{"formula": "HfZr3S8", "sg": "C222", "xc": "MACE-MPA-0 (machine-learned potential)", "cell volume per atom [Å^3/atom]": 23.9}
{"formula": "CsTlTiF6", "sg": "P3m1, #156", "case": "-3% uniaxial strain along [11-20]", "xc": "GGA-PBEsol", "cell volume per atom [Å^3/atom]": 17.7}
{"formula": "NbMoO5", "sg": "Amm2, #38", "case": "-1.5% uniaxial strain along [001]", "xc": "SevenNet-0 (machine-learned potential)", "cell volume per atom [Å^3/atom]": 14.1}
{"formula": "YF3", "sg": "Pnma, #62", "experiment": "volume 11.96 Å³/atom (diffraction)", "xc": "GGA-PBE", "cell volume per atom [Å^3/atom]": 12.9}
{"formula": "Pr3Fe8B6", "sg": "Fmmm, #69", "xc": "GGA-PBE", "cell volume per atom [Å^3/atom]": 12.1}
{"formula": "TlGaSeTe", "sg": "Fmmm, #69", "xc": "GGA-PBE", "cell volume per atom [Å^3/atom]": 30.1}
{"formula": "Ge3Si5", "sg": "P3m1", "xc": "PET-MAD-S 1.6 (machine-learned potential)", "cell volume per atom [Å^3/atom]": 21.1}
{"formula": "SnCuPF", "sg": "P4/mmm, #123", "xc": "r²SCAN", "cell volume per atom [Å^3/atom]": 17.2}